{"compound": "carbon dioxide", "space_group": "P6222", "system": "external pressure of 12 GPa", "method": "GW (G0W0@PBE)", "theoretical band-gap energy [eV]": 9.55}
{"compound": "CdPbAsCl", "space_group": "P3m1", "system": "external pressure of 3 GPa", "method": "rev-vdW-DF2", "relative change in volume ΔV/V0 [%]": -8.895}
{"compound": "LiCuS", "space_group": "P-42m", "method": "r2SCAN", "hole effective mass (harmonic mean over directions) [mₑ]": 0.470, "Hill-averaged shear modulus GH [GPa]": 36.63, "E_Hill [GPa]": 93.80, "largest normal-mode wavenumber at the simulation cell's Brillouin-zone center [1/cm]": 454.3, "relative energy vs. F-43m ordering [meV/atom]": 15.38}
{"compound": "Sn2GeSi3N8", "space_group": "Pm", "system": "-2% (010) biaxial strain", "method": "LDA", "effective mass of electrons [mₑ]": 0.36}
{"compound": "Pb4S2SeTe", "space_group": "Cmmm", "method": "PBEsol", "mean atomic volume [A^3/atom]": 28.2}
{"compound": "rock-salt LiCl", "space_group": "Fm-3m", "system": "-0.8% uniaxial strain along [001]", "method": "HSE06@PBE", "theoretical band-gap energy [eV]": 7.90, "experiment": "unstrained LiCl (rock salt, Fm-3m): band gap 9.4 eV (mostly low-temperature values)"}
{"compound": "NbTiSiGe", "space_group": "Pmmm", "method": "PBEsol", "density of electronic states g(E) within roughly 0.2 eV on either side of the Fermi level [states/eV per atom]": 0.612, "mean carrier speed at the Fermi energy [10⁵ m/s]": 4.585}
{"compound": "LuRu3B2", "space_group": "P6/mmm", "method": "LDA", "density of electronic states g(E) within roughly 0.2 eV on either side of the Fermi level [states/eV per atom]": 0.615}
{"compound": "IrCu3", "space_group": "C2/m", "method": "PET-OMat-S (machine-learned potential)", "Hill-averaged shear modulus GH [GPa]": 56.70, "E_Hill [GPa]": 154.1, "νH": 0.359, "polycrystalline longitudinal elastic wave velocity vl [km s⁻¹]": 4.529, "speed of sound (shear waves, polycrystal) [km s⁻¹]": 2.126, "Debye temperature from elastic wave velocities [K]": 305.6}
{"compound": "zincblende zinc telluride", "method": "PBEsol", "mass density [g/cc]": 5.736, "mean nearest-neighbour distance [Å]": 2.628, "unit-cell edge length a [Å]": 6.068, "mean Te-site bond distance (CN = 4) [Å]": 2.628, "experiment": "density 5.636 g/cm³ (cubic, single crystal, 298 K), a = 6.101 Å (powder, X-ray diffraction)"}
{"compound": "WMoS4", "system": "freestanding sheet", "method": "PBE", "unit-cell edge length a [Å]": 3.185, "cell length b [Å]": 5.518, "mean nearest-neighbour distance [Å]": 2.414, "thickness t measured between outermost atomic centres [Å]": 3.135, "shortest Mo nearest-neighbour distance [Å]": 2.415, "maximum distance from Mo to its first-shell neighbors [Å]": 2.421}
{"compound": "Hf3ZrN4", "space_group": "P-1", "system": "ordered C2/m structure with 42% unlike-atom pairs", "method": "LDA", "density of electronic states g(E) within roughly 0.4 eV on either side of the Fermi level [states/eV per atom]": 0.288}
{"compound": "InAl2As3", "space_group": "P3m1", "method": "PBEsol", "elastic stiffness c33 [GPa]": 128.0, "elastic stiffness c44 [GPa]": 30.09}
{"compound": "14H-SiC", "space_group": "P3m1", "system": "at 7.5 GPa", "method": "GFN1-xTB (tight binding)", "mean atomic volume [A^3/atom]": 10.9, "experiment": "SiC (P3m1) at ambient pressure: volume 10.35 Å³/atom (diffraction)"}
{"compound": "CdHgBe3Se5", "space_group": "Imm2", "system": "ε = +2.4% along [100], all other strain components zero", "method": "PBE", "hole effective mass (harmonic mean over directions) [mₑ]": 0.283, "strain-induced change in total energy [meV/atom]": 3.856, "σ (uniaxial, tension positive) [GPa]": 2.308}
{"compound": "FeNi5", "space_group": "P-3m1", "method": "PBE", "mean atomic volume [A^3/atom]": 11.0}
{"compound": "AlBNAs", "space_group": "P-6m2", "method": "PBE+D3(BJ)", "effective mass of electrons [mₑ]": 0.25}
{"compound": "RuSTe", "space_group": "Cm", "system": "-1% (001) biaxial strain", "method": "PBEsol", "unit-cell edge length a [Å]": 18.44, "cell length b [Å]": 3.670, "unit-cell edge length c [Å]": 5.191, "mass density [g/cc]": 7.396, "mean nearest-neighbour distance [Å]": 2.394, "shortest Te nearest-neighbour distance [Å]": 2.534}
{"compound": "Ti2CO", "space_group": "P-6m2", "method": "SevenNet-0 (machine-learned potential)", "lowest zone-center optical phonon frequency (negative if imaginary) [1/cm]": 103.9}
{"compound": "Ga2TeSe", "space_group": "R3m", "method": "revPBE+D3", "mean atomic volume [A^3/atom]": 28.7}
{"compound": "Y2GeSiO7", "space_group": "Pm", "system": "+2% (001) biaxial strain", "method": "PBE", "mean atomic volume [A^3/atom]": 14.0}
{"compound": "rutile tin(IV) oxide", "space_group": "P42/mnm", "method": "LDA", "lowest zone-center optical phonon frequency (negative if imaginary) [1/cm]": 98.11}
{"compound": "PbCaHfSnO6", "space_group": "F-43m", "method": "PBEsol", "mass density [g/cc]": 7.910, "mean nearest-neighbour distance [Å]": 2.200, "unit-cell edge length a [Å]": 8.132, "mean Pb-site bond distance (CN = 12) [Å]": 2.875}
{"compound": "hexagonal FeTe", "space_group": "P63/mmc", "system": "+0.5% uniaxial strain along [0001]", "method": "PBEsol", "theoretical band-gap energy [eV]": 0.00}